DFT results

With PET-MAD-S 1.6 (machine-learned potential), we obtain for mercury(II) sulfide (R3m) (remark: without LO-TO splitting) a highest phonon wavenumber at q = 0 (without LO–TO splitting) of 264 1/cm. Experimentally, HgS (cinnabar, P3121) has a highest zone-centre phonon of 347.6 cm⁻¹ (powder, Raman spectroscopy).

With PBEsol, we obtain for NaSr2InI4Br2 (P1) a bulk modulus of 17 GPa.

Calculations on BaZn2Si (R-3m) with r2SCAN yield a bulk resistivity × MFP, basal plane of 12.87 10⁻¹⁶ Ω m² and a ρ_0λ along c of 15.52 10⁻¹⁶ Ω m².

With optB88-vdW, we obtain for Y3NiGa3Si2 (P-62m) an average volume per atom of 18.9 A^3/atom.

Calculations on Cd4STe3 (Cm) with Stillinger-Weber (force field) (remark: without LO-TO splitting) yield a highest phonon wavenumber at q = 0 (without LO–TO splitting) of 342 1/cm.

Calculations on ZrNbMo4 (P-3m1) (at the lattice parameters of WNbMo4) with HSE06 yield a N(E) within ~0.2 eV of E_F of 0.556 states/eV per atom.

Calculations on molybdenum diarsenide (P-6m2) with BEEF-vdW (remark: without LO-TO splitting) yield a highest phonon wavenumber at q = 0 (without LO–TO splitting) of 296 1/cm.

With HISS, we obtain for La2Al3Si (Pmm2) a calculated energy gap of 0.00 eV.